Simulation summary

crystal	symmetry	case	lab value	theory	remark	result
CdZn2S3	I-4m2	Au substituting for Cd, 1 in 5	-	PBE	doubtful: the moment doesn't fit the electron count, so bands are partly filled on this k-mesh	calculated largest Eg near the Fermi energy 1.121 eV; calculated HOMO-LUMO gap 0.000 eV
γ-gallium selenide	R3m, No. 160	-	band gap 2.0 eV	PBE0@PBE	-	calculated largest Eg near the Fermi energy 2.179 eV; calculated HOMO-LUMO gap 2.179 eV
Ge₇Si₉	P3m1, No. 156	-	-	LAK	-	calculated largest Eg near the Fermi energy 0.576 eV; calculated HOMO-LUMO gap 0.576 eV
In₄PAs₂Sb	Pmm2, No. 25	V_Sb⁰, 32-atom supercell	-	PBEsol0	doubtful	calculated largest Eg near the Fermi energy 1.005 eV; total magnetic moment per cell 1 μ_B
magnesium orthosilicate	Fd3̄m, No. 227	V_O⁰, 28-atom supercell	undoped Mg2SiO4 (forsterite, Pnma): band gap 8.8 eV	HSE06@PBE	-	calculated largest Eg near the Fermi energy 3.594 eV; calculated HOMO-LUMO gap 3.594 eV
sodium orthovanadate	I4̄2m, No. 121	Ti_V, substitution level 1/4	-	PBEsol	-	calculated largest Eg near the Fermi energy 3.792 eV; calculated HOMO-LUMO gap 0.000 eV
SiGe	P3m1	-	Si0.5Ge0.5 (alloy, amorphous): optical gap 1.45 eV (film, hydrogenated a-Si,Ge:H, about 50 at.% Ge, glow discharge, Tauc plot)	PBE	-	calculated largest Eg near the Fermi energy 0.400 eV; calculated HOMO-LUMO gap 0.400 eV
HfWO₅	Pmma, No. 51	Oᵢ⁰, 28-atom supercell	-	PBE	-	calculated largest Eg near the Fermi energy 0.349 eV; calculated HOMO-LUMO gap 0.000 eV
Al2SiO5	Pnnm	neutral O vacancy (site 1 of 4), 32-atom cell	undoped Al2SiO5 (andalusite, Pnnm): band gap 9.2 eV (300 K, normal-incidence specular reflectance)	r²SCAN+D3(BJ)	-	calculated largest Eg near the Fermi energy 4.628 eV; calculated HOMO-LUMO gap 4.628 eV
Cd₂HgSeTe₂	P3m1, No. 156	Hg_Se⁰, 24-atom supercell	-	r²SCAN	-	calculated largest Eg near the Fermi energy 0.314 eV; calculated HOMO-LUMO gap 0.075 eV
calcite-type ScBO3	R-3c	Zn substituting for B, 1 in 8	-	vdW-DF-C09	-	calculated largest Eg near the Fermi energy 4.013 eV; calculated HOMO-LUMO gap 0.000 eV
Hf₂Sn₂S₇Te	Cm, No. 8	Sc_Hf, substitution level 1/4	-	r²SCAN	-	calculated largest Eg near the Fermi energy 0.219 eV; calculated HOMO-LUMO gap 0.000 eV
Mg3ZnO4	Pm-3m	neutral Mg vacancy, 32-atom cell	-	PBEsol	doubtful: the moment doesn't fit the electron count, so bands are partly filled on this k-mesh	calculated largest Eg near the Fermi energy 2.465 eV; calculated HOMO-LUMO gap 0.000 eV
low quartz (silica)	-	V_Si⁰, 27-atom supercell	undoped SiO2 (quartz, P3121): band gap 9.0 eV (approximate)	HSE06@PBE	-	calculated largest Eg near the Fermi energy 4.166 eV; calculated HOMO-LUMO gap 2.023 eV; total magnetic moment per cell 4 μ_B; maximum spin magnetic moment on a single atom 0.578 μ_B
Cs₂Mg₂Br₃I₃	P6̄m2, No. 187	V_Cs⁰ (site 1 of 2), 30-atom supercell	-	PBE0	-	calculated largest Eg near the Fermi energy 4.520 eV; calculated HOMO-LUMO gap 0.809 eV; total magnetic moment per cell 1 μ_B; maximum spin magnetic moment on a single atom 0.074 μ_B
titanium dioxide-B	-	N_O (site 3 of 4), N doping level: 3.12%	TiO2 (TiO2 (B), C2/m): band gap 3.0 eV (n-type)	PBE	-	calculated largest Eg near the Fermi energy 1.358 eV; calculated HOMO-LUMO gap 0.635 eV
SnSiS₂Se₂	C2, No. 5	V_S⁰, in-plane biaxial strain of +3%, (001)-oriented ({110} in the tetragonal setting), supercell size 30 atoms	-	HSE06@PBE	-	calculated largest Eg near the Fermi energy 2.404 eV; calculated HOMO-LUMO gap 2.404 eV
Cd₃ZnSe₄	P3m1, No. 156	Cd_Se⁰ (site 4 of 4), 32-atom supercell	-	HSE06@PBE	-	calculated largest Eg near the Fermi energy 1.429 eV; calculated HOMO-LUMO gap 0.000 eV
In₃GaTeSe₃	P3m1, No. 156	-	-	HSE06	-	calculated largest Eg near the Fermi energy 1.139 eV; calculated HOMO-LUMO gap 1.139 eV
BiSb₃Se₃Te₃	-	two-dimensional crystal	-	HSE06	-	calculated largest Eg near the Fermi energy 0.986 eV; calculated HOMO-LUMO gap 0.986 eV
hexagonal molybdenum ditelluride	-	Bi_Te, substitution level 1/16	undoped MoTe2 (2H, P63/mmc): band gap 1.0 eV (indirect, bulk)	revTPSS	-	calculated largest Eg near the Fermi energy 0.495 eV; calculated HOMO-LUMO gap 0.000 eV
Ge₂SSe	Pmn2₁, No. 31	-	Ge2SSe (alloy, Pnma): band gap 1.28 eV (optical absorption)	HSE06@PBE	-	calculated largest Eg near the Fermi energy 1.281 eV; calculated HOMO-LUMO gap 1.281 eV
SnSi7	P-43m	neutral Sn-on-Si antisite (next to 4 Si), 32-atom cell	-	r²SCAN	-	calculated largest Eg near the Fermi energy 0.371 eV; calculated HOMO-LUMO gap 0.371 eV
rock-salt sodium fluoride	-	K_Na, substitution level 1/16	undoped NaF (Fm-3m): band gap 11.5 eV (approximate)	HSE06@PBE	-	calculated largest Eg near the Fermi energy 8.356 eV; calculated HOMO-LUMO gap 8.356 eV